Calculated properties

Crystal & Symmetry & System & experiment & Functional & Remark & Result \\
\hline
TiPtSi$_{2}$ & P2$_{1}$/m, #11 & - & - & DFT (PBE) & - & calculated band gap 0.0 eV \\
AgTe$_{2}$Se & I4/mmm, #139 & - & - & PET-OMAD-S (machine-learned potential) & - & bulk modulus 62 GPa \\
Li2ClBr & P4/mmm & (110) surface, 21.4 Å film & - & TPSS & doubtful: it includes the strain energy of another functional's geometry & surface energy 0.1 J/m2 \\
B1 TiC & - & - & - & PW91 & - & density of states within about 0.4 eV of the Fermi level 0.156 states/eV per atom \\
HfSiO$_{4}$ & I$\bar{4}$m2, #119 & aluminum at the silicon position (AlSi), at a (001) biaxial strain of +1% (ordered structure's axes), site fraction 1/4 & - & SCAN & - & net spin moment of the cell 1 μB; largest spin moment on one atom 0.139 μB \\
ScAlO$_{3}$ & R3c, #161 & neutral scandium-site vacancy (VSc), 40-atom host supercell, chemical potentials taken from the elemental phases & - & DFT-LDA & doubtful: it includes the strain energy of another functional's geometry & defect formation energy 13.7 eV \\
α-cadmium sulphate (100) & Pmn2$_1$ & 6.6-Å-thick slab & - & DFT (PBE) & - & electron affinity 4.7 eV \\
GaAlB$_{2}$N$_{4}$ & P3m1, #156 & - & - & MS2 & - & calculated band gap 3.8 eV \\
beta-Ge3N4 & P63/m & C substituting for N (site 1 of 2), 1 in 16 & - & PET-OMat-S (machine-learned potential) & - & substitution energy 2.5 eV \\
zinc-blende CuCl(110) surface & F$\bar{4}$3m, #216 & 9.6 Å thick layer & - & DFT (PBE) & doubtful: the cells may differ in a second way, such as a distortion that only some of them made, so their differences needn't come from the stated change & surface energy 0.0 J/m2 \\
InGaNAs & P3m1 & (11-20) surface, 5.6 Å film & - & DFT (PBE) & - & ionization energy 4.8 eV \\
Ti$_{3}$Cr$_{2}$N$_{5}$ & C2/m, #12 & - & - & DFT (PBE) & - & net moment 0.4 μB/atom \\
NbIrSi & Pnma & - & a = 6.413, b = 3.795, c = 7.277 Å (diffraction, on the paper's own axes) & DFT (PBEsol) & - & lattice constant a 6.391 Å; lattice constant b 3.778 Å; lattice constant c 7.260 Å; density 11.87 g/cm³; mean distance to the nearest neighbour 2.483 Å; shortest distance between two atoms 2.392 Å \\
Mg$_{3}$Au & P6$_{3}$/mmc, #194 & - & - & LDA+SOC & doubtful: it includes the strain energy of another functional's geometry & energy of formation -0.4 eV/atom \\
CuInTe$_{2}$(010) surface & C2/m, #12 & 8.3 Å thick layer & - & DFT (PBE) & - & work function 4.8 eV \\
In$_{3}$Ga$_{3}$As$_{2}$Sb$_{4}$ & Cm, #8 & - & - & PBE+D3(BJ) & doubtful: it includes the strain energy of another functional's geometry & energy of formation -0.1 eV/atom \\
Ti$_{5}$Al$_{2}$C$_{3}$ & R$\bar{3}$m, #166 & boron at the carbon position (BC) (site 1 of 2), 11.1% B doping & - & DFT (PBE) & - & density of states within about 0.4 eV of the Fermi level 0.381 states/eV per atom \\
InGaPSb(11$\bar{2}$0) surface & R3m, #160 & 4.3 Å thick layer & - & DFT (PBE) & - & electron affinity 3.7 eV \\
AgSnSe2 & R-3m & Cl substituting for Se, 1 in 14 & - & DFT (PBE) & - & substitution energy -0.5 eV \\
BaPbHfZrO$_{6}$ & Pmmm, #47 & - & - & DFT (PBEsol) & - & mean distance from Pb to its 12 nearest neighbours 2.935 Å \\
Na$_{4}$MoWO$_{8}$ & F$\bar{4}$3m, #216 & - & - & DFT (PBEsol) & doubtful & mean electron mass 7.11 m_e \\
CaCuP(11$\bar{2}$0) surface & P6$_{3}$/mmc, #194 & 8.1 Å thick layer & - & rev-vdW-DF2 & doubtful: it includes the strain energy of another functional's geometry & surface energy 1.2 J/m2 \\
HfSnS$_{4}$ & P3m1, #156 & - & - & DFT-LDA & - & calculated widest gap near the Fermi level 0.845 eV; calculated gap between filled and empty levels 0.845 eV \\
TiAs & P6$_{3}$/mmc, #194 & phosphorus at the arsenic position (PAs) (site 2 of 2), 1 in every 16 substituted & - & MACE-MPA-0 (machine-learned potential) & - & substitution energy -0.3 eV \\